Calculated properties

NaCuTe [No. 194]; r2SCAN+rVV10; volume: 23.2 Å³/atom [expt.: NaCuTe (P4/nmm): volume 22.73 Å³/atom (diffraction)]
RbNa11Rh6F36 [No. 143]; DFT-r2SCAN; volume: 13.2 Å³/atom
RuAl2 [No. 139]; DFT-r2SCAN; volume: 13.7 Å³/atom
NbCF [No. 123]; DFT-r2SCAN; volume: 12.8 Å³/atom
Cd4AuAl(BF4)4F12 [P-1]; r2SCAN+rVV10; volume: 11.8 Å³/atom
Zr4Mn3Fe3Co2 [R-3m]; DFT-r2SCAN; volume: 15.2 Å³/atom
Ti3Se2S2 [No. 12]; DFT-r2SCAN; volume: 18.9 Å³/atom
silver [No. 12], non-spin-polarized; r2SCAN+rVV10; volume: 18.8 Å³/atom [expt.: Ag (Fm-3m): volume 16.87 Å³/atom (diffraction)]
W2Sb [I4/mmm]; DFT-r2SCAN; volume: 21.9 Å³/atom
Cu2Zn5BeAl2Se4S6 [No. 5]; DFT-HSE06; volume: 20.0 Å³/atom
Pt2Cu [P-3m1]; r2SCAN+D4; volume: 14.1 Å³/atom
K3GaWN4 [No. 52]; DFT-r2SCAN; volume: 18.7 Å³/atom